DFT results

Q: What does DFT-LDA give for a Sn substitutional on Ga (Sn_{Ga}) in InGaNSb [No. 156] (doped with 25% tin)?
A: The density of states within about 0.4 eV of the Fermi level is 0.234 states/eV per atom.

Task: estimate the r2SCAN meta-GGA result for SnZnSe2 [R3m].
Answer: computed band gap 0.66 eV

Q: What does DFT (PBEsol) give for a neutral vacancy on the O sublattice (V_{O}) (site 1 of 4) in ordered Mg2Hf0.5Ti0.5O4 [No. 17] (28-site supercell, all Δμ = 0 relative to the elemental phases)?
A: The formation energy is 6.59 eV.

Q: What does rVV10 give for 3R graphite (C) (remark: doubtful)?
A: The lattice constant c is 10.08 Å.
Experiment gives it a = 2.461, c = 10.064 Å (graphite β, rhombohedral, 298 K).

Q: What does r2SCAN+D3(BJ) give for a Zn substitutional on Li (Zn_{Li}) in Li2O [No. 166] (biaxial ε∥ = +1.6% on (111), doping level 1/16) (remark: doubtful: it includes the strain energy of another functional's geometry)?
A: The substitution energy is 4.49 eV.

Task: estimate the HSE06@PBE result for a sheet of HfPtS2Se2 [No. 6] (2 ML) (remark: doubtful).
Answer: electron affinity 5.30 eV

Q: What does MACE-MPA-0 (machine-learned potential) give for ErTlSeTe [No. 160]?
A: The lowest optical phonon at the zone centre (negative if imaginary) is 37.34 cm⁻¹.

Task: estimate the DFT-LDA result for neutral C on the Si site (C_{Si}) (site 5 of 5) in Si5C3Ge2 [No. 160] (30-site supercell, all Δμ = 0 relative to the elemental phases).
Answer: formation energy 4.22 eV

Q: What does DFT (PBE) give for Fe4B3 [No. 15]?
A: The magnetic moment is 0.94 μB per atom.

Task: estimate the PET-OMAD-S (machine-learned potential) result for the (100) surface of GeSi2C2Sn [I-4m2] (3.5 Å film).
Answer: surface energy 0.96 J/m²

Q: What does HSE06 hybrid DFT give for Ni3Sn2S2 [No. 166]?
A: The computed band gap is 0.00 eV.
Experimentally, it has a band gap of 0 eV (metallic, no gap).

Q: What does SCAN give for In2S2Se [C2]?
A: The volume is 23.3 Å³ per atom.

Q: What does revPBE give for the (100) surface of BaFe2PAs [I4mm] (5.7 Å film) (remark: doubtful: it includes the strain energy of another functional's geometry)?
A: The surface energy is 1.27 J/m².

Task: estimate the DFT-LDA result for LuTlAsCl [No. 160] (remark: doubtful: it includes the strain energy of another functional's geometry).
Answer: formation energy -1.19 eV per atom

Q: What does PET-OMat-S (machine-learned potential) give for CoAl [No. 166]?
A: The volume is 11.6 Å³ per atom.

Task: estimate the PBE+D3(BJ) result for a neutral Se-on-Sn antisite in 1T-SnSe2 [P-3m1] (27-atom cell, Sn-rich).
Answer: formation energy 2.09 eV

Q: What does DFT (PBE) give for cubic CsPbBr3 [Pm-3m]?
A: The volume is 43.2 Å³ per atom.
When it is measured, the volume is 40.45 Å³/atom (diffraction).

Task: estimate the DFT-LDA result for a (0001)-oriented beta-Si3N4 surface [No. 176] (7.2 Å thick).
Answer: surface energy 3.14 J/m²
As measured, Si3N4 (phase not stated) has a mean surface energy of 1.8 J/m² (clean powder surface).

Q: What does PBE+D3(BJ) give for Ag [No. 225] (remark: doubtful)?
A: The density of states within about 0.2 eV of the Fermi level is 0.265 states/eV per atom.

Q: What does r2SCAN meta-GGA give for a neutral vacancy on the Ti sublattice (V_{Ti}) in ZrTiNbN3 [No. 44] (30-atom supercell)?
A: The density of states within about 0.4 eV of the Fermi level is 0.376 states/eV per atom.

Q: What does DFT (PBE) give for a (11-20)-oriented ordered Mg0.5Zn0.5Se surface [No. 160] (8.3 Å thick)?
A: The electron affinity is 3.74 eV.

Q: What does DFT (PBE) give for Ag3CuI4 [No. 215]?
A: The electron effective mass is 0.16 electron masses.

Q: What does HSE06 hybrid DFT give for a (11-20)-oriented BeZnS2 surface [No. 160] (9.0 Å thick)?
A: The ionization energy is 6.87 eV.

Q: What does r2SCAN meta-GGA give for a Fe substitutional on Co (Fe_{Co}) in full-Heusler MnCo2Si (doped with 25% iron)?
A: The density of states within about 0.4 eV of the Fermi level is 0.395 states/eV per atom, the spin polarisation near the Fermi level is 87.46 %, the net spin moment of the cell is 9 μB and the largest spin moment on one atom is 2.833 μB.